DFT results

According to r²SCAN+rVV10, RaCu2BiSb in P4/nmm has a bulk modulus of 61 GPa.
At the r²SCAN+U+rVV10 level, CrOCl (chromium(III) oxychloride) in Pmmn shows a bulk modulus of 50 GPa. Measurements on it find a bulk modulus of 29 GPa (orthorhombic FeOCl-type layered ambient phase, single crystal, single-crystal x-ray diffraction in diamond anvil cell).
According to r2SCAN, the Ca-Mg-Cu compound CaMg8Cu4 in I4/mmm has a bulk modulus of 55 GPa.
At the r2SCAN level, rubidium copper fluoride (Rb2CuF5) in P4/mmm shows a bulk modulus of 29 GPa.